Simulation summary

tetragonal Cd5Se4Te in I-4m2, #119
functional: r2SCAN+rVV10
m_e*: 0.09 m_e

tetragonal RuNiCu in I4mm, #107
functional: DFT-PBEsol
formation energy from the elements: 0.2 eV/atom

Hf2SnS3Se3, two-dimensional structure, strained +3% along both in-plane axes
functional: DFT-PBEsol
valence band maximum below the vacuum level: 6.2 eV

monoclinic TiSiCO6 in P2, #3
functional: SevenNet-0+D3(BJ) (machine-learned potential)
formation energy from the elements: -2.2 eV/atom

tetrataenite (FeNi), at p = 1.5 GPa
functional: DFT-r2SCAN
net magnetic moment μ: 1.8 Bohr magnetons per atom
experiment: Fe0.5Ni0.5 (alloy, Fm-3m) at ambient pressure: saturation moment per atom 1.65 μB (magnetisation)

cubic KBaHfNbO6 in F-43m, #216
functional: DFT-PBEsol
formation energy from the elements: -3.1 eV/atom

HfZrTi2W8 in P3m1, -2.4% biaxial strain in the (0001) plane
functional: DFT-PBE
average DOS within approximately ±0.4 eV of the Fermi level: 0.609 states/eV per atom
strain energy per atom: 24.82 meV/atom
mean in-plane stress (negative in compression): -9.454 GPa

orthorhombic BiPb2TaO6 in Pmm2, #25
functional: mBJ
m_e*: 0.78 m_e